Calculated properties

Crystal, Symmetry, expt., Theory, Average volume per atom [Å3/atom]
SrZrO3, P4mm, SrZrO3 (Pnma): volume 13.79 Å³/atom (diffraction), CHGNet 0.3.0 (machine-learned potential), 14.9